ZnPtO3 (R3c); r2SCAN; energy of formation -0.99 eV/atom
B2PAs (P-4m2, #115), pressure: 4 GPa; AM05; volume 12.2 Å³/atom
A15 HgTi3; rMS-RPBEl; volume 17.4 Å³/atom; vs measured: volume = 17.44 Å³/atom (diffraction)
Lu2TiNbGe2 (P-4m2); PET-OMat-S (machine-learned potential); lowest optical phonon at the zone centre (negative if imaginary) 81.04 cm⁻¹
Cd4HgSe5 (R3m, #160); PBEsol; lowest optical phonon at the zone centre (negative if imaginary) 19.99 cm⁻¹; mean lattice thermal conductivity at 300 K 2.295 W/(m K); lattice thermal conductivity across the c axis at 300 K 2.686 W/(m K); mean lattice thermal conductivity at 300 K with a single isotope of each element 2.325 W/(m K)
4H-SiC (P63mc, #186); LDA; calculated smallest direct gap 3.310 eV; vs measured: SiC (cubic, F-43m): smallest direct gap = 6.0 eV (300 K)
AlB3N4 (P-4m2); r²SCAN+D3(BJ); volume 6.9 Å³/atom
AlGaNP (P3m1, #156), -2.25% [11-20] uniaxial strain, lateral dimensions fixed; SOGGA11; lowest optical phonon at the zone centre (negative if imaginary) 56.83 cm⁻¹
TiCsO6Br (P312, #149), at the lattice parameters of CsTiO6I; PBEsol (remark: without LO-TO splitting); top optical phonon 641 cm-1
rocksalt ZrC (Fm-3m, #225), uniaxial strain ε = -1% along [111]; HSE06; density of states within about 0.2 eV of the Fermi level 0.105 states/eV per atom; energy relative to the unstrained cell 1.728 meV/atom; uniaxial stress, positive in tension -4.266 GPa
GaBNP (Pmc21, #26), uniaxial strain ε = -2.4% along [100]; PBEsol; energy relative to the unstrained cell 6.463 meV/atom; uniaxial stress, positive in tension -7.216 GPa
L10 MnPd (P4/mmm), +1% biaxial strain in the (001) plane; HSE06; density of states within about 0.4 eV of the Fermi level 0.247 states/eV per atom; highest zone-centre vibration of the computed cell 205.0 cm⁻¹; largest spin moment on one atom 4.528 μB; energy relative to the unstrained cell 1.268 meV/atom; mean in-plane stress, positive in tension 1.329 GPa; vs measured: unstrained MnPd (CuAuI type, P4/mmm): ordered moment = 4.4 μB (for Mn, 298 K, neutron diffraction)
GaLiSi2O6 (C222, #21); SCAN+rVV10; mean electron mass 0.53 m_e
PbMgSe2 (Pmn21, #31); HSE06; density 5.903 g/cm³; mean distance to the nearest neighbour 2.739 Å; lattice constant a 3.976 Å; lattice constant b 10.27 Å; lattice constant c 5.366 Å; mean distance from the Pb site to its 4 nearest neighbours 2.992 Å
TiWCu (I4mm); HSE06 (remark: doubtful: the cell is unstable against strain in DFT); elastic constant C11 107.4 GPa; elastic constant C12 335.1 GPa; elastic constant C13 166.8 GPa; elastic constant C33 202.2 GPa; elastic constant C44 69.64 GPa
GaZnNb4C2 (P-6m2, #187); rev-vdW-DF2 (remark: doubtful: it includes the strain energy of another functional's geometry); energy of formation -0.52 eV/atom